Calculated properties

r2SCAN-L gives UCu5 (space group F-43m) an atomic volume of 14.4 Å³ per atom.
PBEsol predicts that tetragonal Cu4MoTi5 (space group No. 123) has a min. optical phonon freq. at Γ (imag. as negative) of 61.81 cm-1.
HSE06 predicts that cubic PtPdV6 (space group No. 200) has an electronic density of states near the Fermi level (within about 0.2 eV) of 0.940 states/eV per atom.
r2SCAN predicts that triclinic GaAlMo4W2 (space group No. 2) (ordered, space group P-1) has an electronic density of states near the Fermi level (within about 0.4 eV) of 0.416 states/eV per atom and an energy relative to the ordered Pmmm structure of -0.715 meV atom⁻¹.
MS-PBEl predicts that SrS4 (space group C2/c) has an electronic density of states near the Fermi level (within about 0.2 eV) of 0.467 states/eV per atom.
r2SCAN+rVV10 gives tetragonal GaNi5P (space group No. 123) (-0.8% isotropic strain within the (100) plane) an atomic volume of 11.1 Å³ per atom.
r2SCAN+D4 gives C14H8S6 (space group P21/c) (at 3 GPa) an atomic volume of 11.2 Å³ per atom. As measured, C14H8S6 (P21/c) at ambient pressure has a volume of 13.42 Å³/atom (298 K, diffraction).
r2SCAN+D3(BJ) predicts that monoclinic thiourea (space group No. 14) (external pressure of 8 GPa) has a harmonic average of the effective mass of holes over crystal directions of 1.283 m₀.
rVV10 gives rhombohedral Cu3In2 (space group No. 166) (remark: doubtful: it relaxed to a cell whose proportions differ from the given one's by over 8%) an electronic density of states near the Fermi level (within about 0.2 eV) of 0.387 states/eV per atom.
PBEsol+DMFT predicts that tetragonal Al4Cu2CoTa (space group No. 123) has a long-time d-shell moment in the paramagnet (maximum over sites) of 0.360 μ_B, a maximum equal-time d-shell moment of 1.439 μ_B and a mass enhancement m*/m of 1.307.
HSE12 gives Na4ZnP2 (space group R-3m) a calculated electronic band gap of 1.82 eV.
PBEsol gives V4IrNi3 (space group R-3m) an atomic volume of 12.3 Å³ per atom.
PBEsol predicts that MoNbCo2Si4 (space group P-4m2) has an electronic density of states near the Fermi level (within about 0.2 eV) of 0.863 states/eV per atom.
r2SCAN+SOC predicts that cubic Cu5Sc (space group No. 216) has an atomic volume of 13.2 Å³ per atom.
MS-B86bl predicts that Sr4GaSi3 (space group Pmm2) (+1% uniaxial strain along [001], other dimensions held) has an electronic density of states near the Fermi level (within about 0.2 eV) of 0.288 states/eV per atom.
PET-OMAD-S (machine-learned potential) gives CdMgZn3O5 (space group P1) (+2.4% uniaxial strain along [010]) an atomic volume of 12.6 Å³ per atom.
r2SCAN predicts that rhombohedral TiIn2CoO6 (space group No. 146) (+1.5% isotropic strain within the (0001) plane) has a maximum spin magnetic moment on a single atom of 2.588 μ_B.
HISS predicts that orthorhombic Ta6ZrHfGe4 (space group No. 38) has a calculated electronic band gap of 0.00 eV.
PBEsol predicts that cubic SnBa3O5 (space group No. 215) (remark: doubtful: the cell is unstable against strain in DFT) has a bulk modulus B of 72 GPa.
PBEsol gives V2GaC (space group P63/mmc) (+1% biaxial strain in the (0001) plane) an atomic volume of 11.7 Å³ per atom.
r2SCAN gives Pb5Se5O (space group C2/m) an atomic volume of 28.1 Å³ per atom.
HSE06 gives tetragonal CrMo2NbN2 (space group No. 99) (+2% isotropic strain within the (001) plane) (remark: doubtful) a net magnetization of 0.38 μB per atom.
r2SCAN+rVV10 predicts that C5H3At2N (space group Fmm2) has a harmonic average of the effective mass of holes over crystal directions of 0.906 m₀.
r2SCAN predicts that monoclinic Al5Cu2Ag2Ni (space group No. 8) has a Ni-site bond length averaged over the 11 nearest neighbours of 2.613 angstrom.
SevenNet-l3i5 (machine-learned potential) gives monoclinic Ga3LuC3 (space group No. 9) an atomic volume of 13.1 Å³ per atom.
r2SCAN gives monoclinic Hg2Ge2As3P (space group No. 5) (constrained to the Cd2Ge2As3P lattice) a calculated electronic band gap of 0.00 eV.
PET-OMat-S (machine-learned potential) predicts that tetragonal Ir3Co (space group No. 139) has an atomic volume of 13.6 Å³ per atom.
r2SCAN gives orthorhombic In3As2Sb (space group No. 71) (+1% isotropic strain within the (001) plane) an electronic density of states near the Fermi level (within about 0.2 eV) of 0.537 states/eV per atom, an E_strain of 1.544 meV atom⁻¹ and a mean in-plane normal stress in the tension-positive convention of 0.932 GPa.
LDA predicts that tetragonal AuRh (space group No. 141) has a net magnetization of 0.13 μB per atom.
HSE06 gives monoclinic Ni4CuCo3 (space group No. 10) an electronic density of states near the Fermi level (within about 0.2 eV) of 0.255 states/eV per atom, a degree of spin polarisation around E_F of -15.83 % and a maximum spin magnetic moment on a single atom of 2.150 μ_B.
r2SCAN predicts that monoclinic Ga4Li3RbH4 (space group No. 6) has an enthalpy of formation of -0.24 eV/atom.
PBEsol predicts that orthorhombic PdIrHf2Si2 (space group No. 26) has an atomic volume of 15.6 Å³ per atom.